Computed values

We ran LDA on rocksalt zirconium mononitride (Fm$\bar{3}$m) and found that its density of states within about 0.2 eV of the Fermi level is 0.323 states/eV per atom, its mean Fermi velocity is 10.43 10⁵ m/s, its shear modulus (Hill average) is 165.9 GPa, its Young's modulus (Hill average) is 416.6 GPa, its elastic constant C11 is 622.9 GPa and its elastic constant C12 is 114.3 GPa. Measurements on it find a shear modulus of 157 GPa (cubic rocksalt), a Young's modulus of 510 GPa (fcc), a C11 of 471 GPa (rock salt) and a C12 of 88 GPa (295 K, neutron scattering).

When trigonal Mo$_2$Se$_3$Te (P$\bar{3}$m1) is calculated with PET-OMat-S+D3(BJ) (machine-learned potential), the volume is 21 Å³ per atom.

We ran GGA-PBEsol on CdHgTe2 (R3m) (-1% uniaxial strain along [1-100]) and found that its mean transverse strain is 0.349 %.

When an atomically thin sheet of molybdenum ditelluride (MoTe$_2$) (both in-plane lattice constants changed by -0.5%) is calculated with Stillinger-Weber (force field), the energy relative to the unstrained cell is 0.619 meV/atom and the mean in-plane stress, positive in tension is -0.543 N/m.

We ran GGA-PBE on monoclinic In$_2$GaAlO$_6$ (indium gallium aluminum oxide) (Cm) (-1% uniaxial deformation along [010]) and found that its hole mass (harmonic mean over directions) is 2.856 m_e.

We ran GGA-PBEsol on orthorhombic MnFeCo$_2$ intermetallic (Imm2) (-2.4% (001) biaxial strain) and found that its density of states within about 0.2 eV of the Fermi level is 1.061 states/eV per atom, its mean Fermi velocity is 2.704 10⁵ m/s, its spin polarisation near the Fermi level is 14.98 %, its largest spin moment on one atom is 2.554 μB and its mean in-plane stress, positive in tension is -11.44 GPa.

When tetragonal BaYCuCoO$_5$ (P4mm) (+3% uniaxial deformation along [100]) is calculated with GGA-PBEsol, the largest spin moment on one atom is 0.202 μB and the uniaxial stress, positive in tension is 5.533 GPa.

When trigonal AsSbNP (P3m1) (with the lattice vectors of InSbNP) is calculated with PBE+D3(BJ), the density of states within about 0.2 eV of the Fermi level is 0.342 states/eV per atom and the mean Fermi velocity is 4.462 10⁵ m/s.

When tetragonal Fe$_2$CoNi$_2$ intermetallic (I4mm) is calculated with GGA-PBEsol (remark: doubtful), the energy of formation is 0.0 eV per atom.

When monoclinic HfSi$_3$O$_8$ (C2) (+1.6% uniaxial deformation along [001]) is calculated with GGA-PBE, the volume is 19 Å³ per atom.

We ran GGA-PBEsol on tetragonal AsGa$_2$AlP$_4$ (P$\bar{4}$m2) and found that its calculated band gap is 0.0 eV.

We ran PET-OMat-S (machine-learned potential) on monoclinic MnFeAlAs (manganese iron aluminum arsenide) (P2$_1$) and found that its energy of formation is -0.2 eV per atom.

We ran GGA-PBEsol on LiNbO3-type InFeO$_3$ (R3c) (+2% (11$\bar{2}$0) biaxial strain) (remark: not the ground state) and found that its net moment is 0.6 μB per atom.

We ran r²SCAN on trigonal InGa$_3$Se$_4$ (indium gallium selenide) (P3m1) and found that its hole mass (harmonic mean over directions) is 0.244 m_e.

We ran GGA-PBE on orthorhombic Sr$_2$HfTiO$_6$ (strontium hafnium titanium oxide) (Amm2) (shear strain of +1.2% between the [001] and [100] directions) and found that its energy relative to the unstrained cell is 0.469 meV/atom and its shear stress is 0.937 GPa.

We ran GGA-PBE on monoclinic HfTi$_3$N$_4$ (hafnium titanium nitride) (C2/m) (+2.4% (100) biaxial strain) and found that its volume is 10 Å³ per atom.

We ran r²SCAN on rhombohedral B$_4$NP$_3$ (R3m) (remark: doubtful) and found that its mean electron mass is 0.38 electron masses.

When tetragonal Hf$_2$ZrTiO$_8$ (hafnium zirconium titanium oxide) (I$\bar{4}$2m) is calculated with TASK, the calculated smallest direct gap is 4.455 eV.

We ran HSE06@PBE on monoclinic Cd$_5$Zn$_3$S$_8$ (cadmium zinc sulfide) (Cm) and found that its calculated band gap is 2.2 eV.

When a sheet of TiSe2 is calculated with GGA-PBE, the work function is 5.3 eV.

When rhombohedral TaVCN (R3m) is calculated with GGA-PBEsol, the volume is 10 Å³ per atom.

When tetragonal Ni$_2$NF (P$\bar{4}$m2) is calculated with LDA (remark: doubtful; without LO-TO splitting), the top optical phonon is 849 cm⁻¹.

When tetragonal SZO is calculated with rigid-ion Morse (force field), the volume is 14 Å³ per atom. Experiment gives SrZrO3 (Pnma) a volume of 13.79 Å³/atom (diffraction).

When rock-salt YSb (Fm-3m) is calculated with r²SCAN, the volume is 30 Å³ per atom. In the lab, it shows a volume of 29.28 Å³/atom (diffraction).